Computed values

Within SevenNet-0 (machine-learned potential), monoclinic Br1 Cs2 I1 O6 (Cm, No. 8) (-2% biaxial strain in the (001) plane) is found to have a mean atomic volume of 21.4 A^3/atom.
α-PbO2 (Pbcn, No. 60) was studied in optB88-vdW, where its mean atomic volume equals 14.2 A^3/atom. As measured, it has a volume of 13.49 Å³/atom (diffraction).
9R-ZnS (R3m) was studied in Stillinger-Weber (force field), where its mean atomic volume equals 19.7 A^3/atom. In the lab, ZnS (10-layer polytype, P63mc) shows a volume of 19.76 Å³/atom (diffraction).
Within EAM (force field), trigonal Ag2 Al1 Au1 (P3m1, No. 156) (at 2.5 GPa) (remark: doubtful: it relaxed to a cell whose proportions differ from the given one's by over 8%) is found to have a mean atomic volume of 16.7 A^3/atom.
Within Stillinger-Weber (force field), orthorhombic Hg5 S2 Se2 Te1 (C222, No. 21) is found to have a mean atomic volume of 27.9 A^3/atom.
Within SevenNet-0 (machine-learned potential), CsPbF3 (I4/mcm) is found to have a mean atomic volume of 23.1 A^3/atom. In the lab, CsPbF3 (Pm-3m) shows a volume of 22.12 Å³/atom (diffraction).
rhombohedral C7 Mo2 Si5 (R3m, No. 160) (at 8 GPa) was studied in GFN1-xTB (tight binding), where its mean atomic volume equals 11.6 A^3/atom.
trigonal C3 Nb4 Ta2 (P-3m1, No. 164) (-0.75% uniaxial strain along [1-100]) was studied in rev-vdW-DF2, where its mean atomic volume equals 14.0 A^3/atom.
Within PBEsol, monoclinic As1 In4 P2 Sb1 (Cm, No. 8) is found to have a mean atomic volume of 28.3 A^3/atom.
rhombohedral B1 Mn1 O3 (R-3c, No. 167) was studied in PET-OMat-S (machine-learned potential), where its mean atomic volume equals 9.4 A^3/atom.
tetragonal Ba2 In1 Nb1 O6 (P4/mmm, No. 123) (+0.5% biaxial strain in the (001) plane) was studied in SevenNet-l3i5 (machine-learned potential), where its mean atomic volume equals 15.1 A^3/atom.
Within PBE, gamma′-Fe4C (spins alternating (111) planes) is found to have a mean atomic volume of 10.7 A^3/atom.
Within PBE, corundum-type Ti2O3 (R-3c, No. 167) is found to have a mean atomic volume of 10.5 A^3/atom. When Ti2O3 (R-3c) is measured, the volume is 10.44 Å³/atom (diffraction).
Within LDA, monoclinic O6 Te1 Ti1 Zn1 (Cm, No. 8) is found to have a mean atomic volume of 11.4 A^3/atom.
cubic Co3 Fe5 (Im-3m, No. 229) was studied in SevenNet-l3i5 (machine-learned potential), where its mean atomic volume equals 10.8 A^3/atom.
Within LDA, Sn2C3Si3 (P3m1) is found to have a mean atomic volume of 16.3 A^3/atom.
Within LDA, rhombohedral Mg1 Ti1 (R-3m, No. 166) is found to have a mean atomic volume of 17.9 A^3/atom.
Within PBEsol, monoclinic Al1 In1 Se3 (C2/m, No. 12) is found to have a mean atomic volume of 23.9 A^3/atom.
Within r2SCAN, orthorhombic Ag2 O2 Pd1 (Immm, No. 71) (at 2 GPa) is found to have a mean atomic volume of 13.4 A^3/atom. Experimentally, Ag2 O2 Pd1 (Immm) at ambient pressure has a volume of 13.56 Å³/atom (diffraction).
Within PET-OMAD-S (machine-learned potential), hexagonal C2 Hf1 W3 (P63/mmc, No. 194) (+2% biaxial strain in the (0001) plane) is found to have a mean atomic volume of 13.4 A^3/atom.
Within PET-OMat-S (machine-learned potential), trigonal Mg2 S1 Te1 (P3m1, No. 156) is found to have a mean atomic volume of 28.3 A^3/atom.
Within EAM (force field), trigonal Co1 Cu1 Pt1 (P3m1, No. 156) (+3% biaxial strain in the (0001) plane) is found to have a mean atomic volume of 12.8 A^3/atom.
Within PET-OMat-S+D3(BJ) (machine-learned potential), rhombohedral Ge1 Hf1 O6 Zn2 (R3, No. 146) (+1.6% biaxial strain in the (0001) plane) is found to have a mean atomic volume of 11.0 A^3/atom.
Within PBEsol, cubic Li1 Mn4 Na1 S8 (F-43m, No. 216) is found to have a mean atomic volume of 17.3 A^3/atom.